First-principles data

Compound; Symmetry; experimental value; Method; ΔHf [eV per atom]
BiBrS; Pnma; formation enthalpy = -168 kJ/mol (give or take 0.02, at 298 K, from decomposition pressures); r2SCAN+D4; -0.64
F6LaLiRb2; Fm-3m; -; DFT (r2SCAN); -3.52
BLiMgN2; I-4m2; -; vdW-DF3-opt2; -1.05
CaI2S3Sb2; C2/m; -; r2SCAN+rVV10; -0.85
H2Sr; I4/mmm; H2Sr (Pnma): formation enthalpy = -176.6 kJ/mol (combustion or solution calorimetry); hybrid DFT (HSE06); -0.40
La3HoO4Te2; P4mm; -; DFT (r2SCAN); -3.28
Ac2Hg2InGa5; P-4m2; -; DFT (r2SCAN); -0.51
Li2PtCd; F-43m; -; DFT (r2SCAN); -0.48
AgAuS; P21/m; -; r2SCAN+rVV10; -0.05
Ba2BiNSr; Amm2; -; r2SCAN+rVV10; -1.03
Ba2S6TiZr; I4/m; -; r2SCAN+rVV10; -2.05
rosiaite-type CaO6Sb2; -; -; DFT (r2SCAN); -2.07
Ir3Pa3Sb4; I-43d; -; DFT (r2SCAN); -0.90
C49 Si2Zr; -; formation enthalpy = -159 kJ/mol (C49, 298 K); r2SCAN+rVV10; -0.68
Mo3P2S2; R3m; -; DFT (r2SCAN); -0.79
filled skutterudite CaFe4Sb12; -; -; DFT (r2SCAN); -0.08